First-principles data

Formula & Symmetry & System & Functional & Remark & Result & observed \\
\hline
Mg-Bi compound MgBi$_2$ & C2/m, no. 12 & neutral $\mathrm{V_{Bi}}$ center (12-fold site), Bi-rich limit, 36-atom supercell & r²SCAN+SOC & doubtful: it includes the strain energy of another functional's geometry & defect formation energy -0.03 eV & - \\
LaAgSe$_2$O$_8$ & P$\bar{3}$m1, no. 164 & - & HSE06 & - & calculated band gap 4.31 eV & - \\
double perovskite Sc$_2$MnNiO$_6$ & - & (0 1 0) slab, slab thickness = 8.0 Å & HSE06 & not the ground state & ionization potential 6.88 eV & - \\
Ca$_3$SiO & Pm$\bar{3}$m, no. 221 & - & HSE06 & - & calculated band gap 0.48 eV & Ca3SiO (Pnma): band gap 0.87 eV (powder, diffuse reflectance) \\
Ti-W-Ru-Al compound Ti$_2$WRu$_6$Al$_3$ & P$\bar{3}$m1, no. 164 & $\mathrm{Ag_{Ti}}$ center, on 1 of 6 sublattice sites & PET-OMat-S (machine-learned potential) & - & substitution energy 3.94 eV & - \\
Zr$_5$CN$_4$ & Immm, no. 71 & - & PET-OMAD-S (machine-learned potential) & - & lowest optical phonon at the zone centre (negative if imaginary) 129.6 cm⁻¹ & - \\
Sr2RuGa6 & P-3 & Hg substituting for Ga, 1 in 18 & AM05 & - & density of states within about 0.4 eV of the Fermi level 0.460 states/eV per atom & - \\
Ta-Ru-Al compound Ta$_2$RuAl$_3$ & P6$_3$/mmc, no. 194 & - & BEEF-vdW & doubtful: it includes the strain energy of another functional's geometry & energy of formation -0.44 eV per atom & - \\
PdAl & P213 & Li substituting for Pd, 1 in 16 & PET-OMat-S (machine-learned potential) & - & substitution energy 1.35 eV & - \\
Pd$_2$MnTe$_4$ (palladium manganese telluride) & I4$_1$/amd, no. 141 & $\mathrm{Sb_{Te}}$ center, on 1 of 16 sublattice sites & LDA & - & density of states within about 0.4 eV of the Fermi level 0.647 states/eV per atom; spin polarisation near the Fermi level -14.66 %; net spin moment of the cell 8.663 μB; largest spin moment on one atom 2.612 μB & - \\
Ta3W3Mo2 & Immm & - & EAM (force field) & without LO-TO splitting & top optical phonon 236 cm⁻¹ & - \\
silicon disulfide & P2$_1$/c, no. 14 & $\mathrm{Se_{Si}}$ center, on 1 of 12 sublattice sites & r²SCAN+D3(BJ) & - & lattice constant a 6.234 Å; lattice constant b 7.841 Å; lattice constant c 5.842 Å; mean distance from the doped site to its 4 nearest neighbours 2.373 Å; change in volume per atom 2.385 % & - \\
Mg2Pt4AlSi3 & P-4m2 & neutral Al-on-Mg antisite, 40-atom cell, from the pure elements & HSE06 & doubtful: it includes the strain energy of another functional's geometry & defect formation energy 1.02 eV & - \\
HfAgZn & P4/nmm & neutral Hf vacancy, 24-atom cell & r2SCAN & - & mean outward shift of the defect site's first shell of neighbours -0.079 Å; largest shift of a host atom 0.285 Å & - \\
Ta-Nb compound TaNb$_5$ & F$\bar{4}$3m, no. 216 & - & HSE06 & - & energy of formation 0.09 eV per atom & - \\
La$_2$CoAlO$_6$ (lanthanum cobalt aluminum oxide) & R$\bar{3}$, no. 148 & (11$\bar{2}$0) slab, slab thickness = 10.7 Å & HSE06 & - & electron affinity 3.65 eV & - \\
Co-Pt-Cu compound CoPt$_4$Cu$_5$ & P$\bar{1}$, no. 2 & (1 0 0) slab, slab thickness = 8.5 Å & r2SCAN & - & mean distance to the nearest neighbour 2.529 Å; distance between the film's outermost nuclei 7.495 Å; shortest distance between two atoms 2.490 Å & - \\
Y$_3$FeAl$_3$Si$_2$ (yttrium iron aluminum silicide) & P$\bar{6}$2m, no. 189 & $\mathrm{Ni_{Si}}$ center, on 1 of 6 sublattice sites & MACE-MPA-0 (machine-learned potential) & - & substitution energy 0.89 eV & - \\
Zr-Ir-Co compound Zr$_2$IrCo & P4/mmm, no. 123 & $\mathrm{Ti_{Zr}}$ center, on 1 of 16 sublattice sites & r2SCAN & not the ground state & lattice constant a 4.570 Å; lattice constant c 3.285 Å; mean distance from the doped site to its 8 nearest neighbours 2.757 Å; change in volume per atom -1.044 % & - \\
CaRuGa2 & Pnma & (100) surface, 11.0 Å film & HSE06 & doubtful: it includes the strain energy of another functional's geometry & surface energy 1.33 J/m² & - \\
V-Pt-Zn compound VPt$_3$Zn$_2$ & - & (110)-oriented film, ~8 Å thick ({110} of the parent tetragonal lattice) & PBEsol & - & work function 4.92 eV & - \\
Gd-Pd-In compound Gd$_2$Pd$_6$In & P$\bar{3}$m1, no. 164 & - & r2SCAN & - & elastic constant C13 95.68 GPa; elastic constant C33 138.2 GPa; elastic constant C44 11.72 GPa; largest spin moment on one atom 7.092 μB; Poisson's ratio (Hill average) 0.404; longitudinal speed of sound in a polycrystal 3.785 km/s & - \\
Ti-Pd-In compound TiPd$_2$In & Fm$\bar{3}$m, no. 225 & (1 1 0) slab, slab thickness = 4.5 Å & PBEsol & - & density of states within about 0.2 eV of the Fermi level 1.106 states/eV per atom & - \\
BaSrNi$_2$O$_6$ (barium strontium nickel oxide) & P$\bar{6}$m2, no. 187 & - & PBEsol+U & - & mean electron mass 1.39 electron masses & - \\
gallium tantalate & Pna2$_1$, no. 33 & (0 1 0) slab, slab thickness = 9.3 Å & TM & - & ionization potential 7.98 eV & - \\
InAu$_2$Sb (indium gold antimonide) & R$\bar{3}$m, no. 166 & (11$\bar{2}$0) slab, slab thickness = 10.4 Å & vdW-DF3-opt2 & doubtful: the cell's symmetry or starting geometry may have kept it from a lower structure & density of states within about 0.2 eV of the Fermi level 0.544 states/eV per atom & - \\
Sr2IrCoSi2 & P-4m2 & Fe substituting for Ir, 1 in 4 & MS1 & - & density of states within about 0.4 eV of the Fermi level 0.532 states/eV per atom & - \\
W-Ir compound WIr & P4/mmm, no. 123 & (1 1 0) slab, slab thickness = 11.7 Å & r²SCAN+SOC & - & density of states within about 0.2 eV of the Fermi level 0.657 states/eV per atom & - \\
Ag-Cu-Sn compound AgCu$_4$Sn & F$\bar{4}$3m, no. 216 & - & vdW-DF-C09 & - & density of states within about 0.4 eV of the Fermi level 0.366 states/eV per atom & - \\
orthorhombic LaYO3 & Pnma & As substituting for O (4-fold site), 1 in 24 & PBEsol & - & calculated widest gap near the Fermi level 2.744 eV; calculated gap between filled and empty levels 0.000 eV & - \\
Mg$_2$Sn$_3$ZnO$_6$ (magnesium tin zinc oxide) & Pm, no. 6 & neutral $\mathrm{V_{Mg}}$ center (site 2 of 2), 24-atom host supercell, chemical potentials taken from the elemental phases & LDA & doubtful: it includes the strain energy of another functional's geometry & defect formation energy 5.66 eV & - \\
gallium(II) iodide & C2, no. 5 & neutral $\mathrm{V_{Ga}}$ center (4-fold site), I-rich limit, 48-atom supercell & PBEsol & - & defect formation energy 0.90 eV & - \\